DFT results

* delafossite CuCoO2, gap: HSE06, wavelength: 240, period: 100, width: 30, height: 150: Meep, on r2SCAN+U with the gap of HSE06 wire-grid polarizer extinction ratio at 240 nm 43.9 dB, transmission of the wire grid at 240 nm 38 %
* La3RhO7 (Cmcm): an independent-particle absorption spectrum (r2SCAN, shifted to HSE06's gap) (remark: by direct transitions alone, 0.26 eV above the indirect gap) threshold energy hν for an absorption coefficient of 1 per micron 1.25 eV
* alpha-aluminium trifluoride (R-3c, #167), temperature: 300: HSE06 κph at room temperature along the most thermally conductive direction, from the BTE at the HSE06 level 19.62 W/m·K, mean lattice contribution to the thermal conductivity at room temperature with all elements monoisotopic (Boltzmann equation, HSE06) 17.74 W/m·K, fractional four-phonon scattering rate Γ4/Γ_tot of heat-carrying phonons at room temperature from the HSE06 Boltzmann transport equation (BTE) 9.1 %, HSE06 BTE mean free path Λ50 at 50% thermal conductivity accumulation at room temperature 9.1 nm, κph(300 K) along a from HSE06 Boltzmann transport calculations 16.80 W/m·K, HSE06 phonon thermal conductivity in the b direction at room temperature from Boltzmann transport theory 16.80 W/m·K; vs experimental value: AlF3 (phase not stated): thermal conductivity = 0.31 W/(m K) (cross-plane, 0.194-0.544 um film on sapphire)
* LaGd4Y3O8Te2F4 (P4mm, #99): r2SCAN bulk modulus K 102 GPa
* Li3B2C6 (P6/mmm, #191): r2SCAN phonon-limited resistivity at room temperature along the most conductive direction (r2SCAN) 7.81 μΩ cm, resistivity anisotropy ρ_max/ρ_min (r2SCAN) 1.29, phonon-limited resistivity at 77 K from the Ziman formula (r2SCAN) 0.33 μΩ cm, phonon-limited TCR at room temperature 0.605 % per K, Drude mean free time of electrons at room temperature from the r2SCAN functional 36.4 fs, plasma energy ħω_p (r2SCAN) 3.99 eV
* MgCdSe4 (R-3, #148), temperature: 300: r2SCAN+rVV10 κph ∥ c (300 K, BTE, r2SCAN) 1.64 W/m·K
* Ga2OF4 (P-1): r2SCAN+rVV10 mass density 5.21 g/cm3, energy above the convex hull of competing phases 30 meV atom⁻¹, cohesive energy 4.50 eV atom⁻¹
* Nb5V4O12 (Pmn21): r2SCAN+U magnetic moment 0.0 μB/atom
* LaZnSbO (P4/nmm, #129): HSE06 volume per atom 21 Å³ per atom
* InSn7As2 (P1, #1): r2SCAN+rVV10 mass density 5.52 g/cm3, energy above the convex hull of competing phases 112 meV atom⁻¹, cohesive energy 3.28 eV atom⁻¹, density of states at the Fermi level 0.32 per eV per atom
* Hf6WO6N6 (R-3, #148): r2SCAN magnetic moment 0.0 μB/atom
* Sn4Sb2Te (R-3m, #166): optB86b-vdW formation energy -0.1 eV atom⁻¹
* Na2Sn2S3 (Cm, #8): r2SCAN+rVV10 magnetic moment 0.0 μB/atom
* LiNb2S4 (P-3m1, #164): r2SCAN magnetic moment 0.0 μB/atom
* diyttrium dioxide sulfide (P63/mmc, #194): HSE06 volume per atom 16 Å³ per atom
* BiAsO3 (P21/c, #14): r2SCAN+D4 (remark: with spin-orbit coupling) energy above the convex hull of competing phases 34 meV atom⁻¹
* In4Te2S (Pnnm, #58), temperature: 300, bands: hse06, carriers: electrons, doping: 19: phonons at Γ and the response to a field (r2SCAN+rVV10) static permittivity entered in the AMSET transport calculation 30.3, effective energy of the polar optical phonons 13 meV
* hexagonal antiperovskite Ba3BiN: r2SCAN bulk modulus K 27 GPa
* aluminium nitride (Pmn21, #31): r2SCAN bulk modulus K 202 GPa; vs experimental value: AlN (wurtzite, P63mc): bulk modulus = 210 GPa (300 K)
* Zr2V3Al (P63/mmc, #194): r2SCAN largest site-resolved magnetic moment 1.45 μB, saturation magnetization 0.10 T, unsigned degree of spin polarisation at EF 7 %, energy of the lowest non-ferromagnetic order relative to the ferromagnetic state -9 meV per magnetic atom
* La14Ti12O45(010) (P1, #1): r2SCAN γ_surf 1.2 J m-2
* HgGa2Si4Se2 (P63/mmc), carriers: electrons: HSE06 with spin-orbit coupling where it matters, over all directions electron effective mass 0.39 mₑ
* HfGeTe4 (P21/m): HSE06 theoretical band gap 1.0 eV; vs experimental value: HfGeTe4 (Cmc21): band gap = 0.6 eV (UV-vis-NIR absorption)
* nitryl fluoride (Pbcn, #60): a learned potential, harmonic, on a structure that the potential relaxed and DFT didn't wavenumber of the lowest-lying q = 0 optical phonon computed with an ML potential (negative for an unstable mode) -38 cm^-1, maximum phonon frequency at Γ from a machine-learned interatomic potential (no NAC) 1835 cm^-1, lowest cell-doubling zone-boundary phonon frequency (MLIP, imaginary modes shown as negative) -32 cm^-1, most negative phonon frequency (MLIP, 0 if no imaginary modes) -38 cm^-1, highest phonon frequency from a machine-learned interatomic potential 1867 cm^-1
* Mg7NiO8 (P4/nmm): r2SCAN+U largest site-resolved magnetic moment 1.67 μB, saturation magnetization 0.00 T, energy of the lowest non-ferromagnetic order relative to the ferromagnetic state -76 meV per magnetic atom
* Be2B3C2N7 (Cm, #8): rev-vdW-DF2 formation energy -0.9 eV atom⁻¹
* K2BiTaO6 (Fm-3m, #225): HSE06 theoretical band gap 2.4 eV
* HfZr2TiO8 (P21, #4): DD-r2SCANH with spin-orbit coupling smallest vertical gap relative to the band gap Eg, both from DD-r2SCANH 0.01 eV
* Ag4Ni2TeO7 (C2, #5): r2SCAN+U shear modulus 22 GPa, elastic modulus 60 GPa
* Ta3Be2GaC (P3m1, #156): r2SCAN theoretical band gap 0.0 eV
* LiHf3N4 (I-43m): r2SCAN mass density 10.94 g/cm3, energy above the convex hull of competing phases 32 meV atom⁻¹, cohesive energy 6.77 eV atom⁻¹, density of states at the Fermi level 0.21 per eV per atom
* K2SiS4 (C2, #5): r2SCAN volume per atom 28 Å³ per atom